Computed values

We ran PET-OMat-S (machine-learned potential) on rhombohedral In4NAs2Sb in R3m (-3% uniaxial strain along [0001]) and found that its volume is 27.3 Å³ per atom.

We ran PBEsol+D3(BJ) on GeS2 in I-42d (-1% biaxial strain in the (100) plane) and found that its volume is 21.2 Å³ per atom. As measured, unstrained GeS2 (I-42d) has a volume of 22.88 Å³/atom (diffraction).